Simulation summary

We ran PET-OMAD-S+D3(BJ) (machine-learned potential) on hexagonal gallium monosulfide (uniaxial [1$\bar{1}$00] strain of -1.5%) and found that its atomic volume is 20.1 A^3/atom. As measured, unstrained GaS (P63/mmc) has a volume of 21.57 Å³/atom (diffraction).